Computed values

Calculations on CsSc(SeO₃)₂ in Pnma, #62 with AM05 yield a cell parameter a of 18.015 Å, a b lattice parameter of 5.632 Å and a length of lattice vector c of 7.127 Å. When it is measured, a = 17.48, b = 5.604, c = 6.992 Å (298 K, diffraction, on the paper's own axes).

With PBE+D3, we obtain for K₂EuGeSe₅ in P2₁/c, #14 a cell parameter a of 11.762 Å, a b lattice parameter of 9.858 Å, a length of lattice vector c of 8.723 Å and a β of 89.96 deg.

Calculations on LuCo₃ in R3̄m, #166 with optB86b-vdW yield a cell parameter a of 4.876 Å and a length of lattice vector c of 23.880 Å. Measurements on LuCo3 (R-3m) find a = 4.955, c = 24.101 Å (PuNi3 type, X-ray diffraction).

With vdW-DF-cx, we obtain for NbPt3 in P21/m a cell parameter a of 4.880 Å, a b lattice parameter of 5.549 Å, a length of lattice vector c of 9.302 Å and a β of 100.69 deg. As measured, it has b = 5.537 Å (on the paper's own axes).